Q: What does GW (G0W0 from PBEsol) give for AgAlO2 (space group P63/mmc)?
A: The calculated band gap is 2.77 eV.
In the lab, AgAlO2 (β, cristobalite type) shows a band gap of 2.83 eV.

Q: What does PBE give for hexagonal Ni2In (space group P6_3/mmc, hexagonal) (at 16 gigapascals)?
A: The calculated band gap is 0.00 eV.

Q: What does LDA give for Hg2STe (space group R3m, rhombohedral) (+0.75% [11-20] uniaxial strain)?
A: The calculated band gap is 0.00 eV.

Task: estimate the HSE06@PBE result for Pb2ZrGeN4 (space group Cm).
Answer: calculated band gap 2.52 eV

Task: estimate the optB88-vdW result for PbTaO3 (space group Pm-3m, cubic) (at 20 gigapascals).
Answer: calculated band gap 0.00 eV

Q: What does PBE give for kappa-Fe3AlC (+0.75% [001] uniaxial strain)?
A: The calculated band gap is 0.00 eV.

Q: What does PBE0@PBE give for SnGe2Si3N8 (space group Pm, monoclinic)?
A: The calculated band gap is 4.72 eV.

Task: estimate the HSE03 result for HfZr2SnO8 (space group P-4m2).
Answer: calculated band gap 3.54 eV

Task: estimate the PBEsol result for LaPt5 (space group P6/mmm, hexagonal) (uniaxially strained by +1.6% along [1-100], zero transverse strain).
Answer: calculated band gap 0.00 eV
Measurements on unstrained LaPt5 (CaCu5 type, P6/mmm) find a band gap of 0 eV (a metal, no gap).

Task: estimate the PBE result for In2AlP2As (space group I-4m2, tetragonal) (with the lattice vectors of In2GaP2As).
Answer: calculated band gap 0.94 eV

Q: What does PBE give for Pd2Ni2SiGe3 (space group Pm, monoclinic) ((001) in-plane biaxial strain of -3%, no out-of-plane cell relaxation)?
A: The calculated band gap is 0.00 eV.

Q: What does LDA give for Bi3SbS2Te4 (space group Cm, monoclinic) ([100]–[010] shear strain: +1.12%)?
A: The calculated band gap is 0.00 eV.

Q: What does r²SCAN give for CuPt-ordered GaAlAs2 (+0.75% [0001] uniaxial strain)?
A: The calculated band gap is 1.31 eV.

Q: What does WC give for GaAl3Sb2As2 (space group Pm) (-1% uniaxial strain along [010])?
A: The calculated band gap is 0.30 eV.

Task: estimate the HSE06 result for ScLuO3 (space group P3m1, trigonal).
Answer: calculated band gap 5.43 eV

Task: estimate the PBE0@PBE result for GaPO4 (space group Pnma, orthorhombic).
Answer: calculated band gap 6.54 eV
As measured, GaPO4 (P3121) has a band gap of 7.1 eV.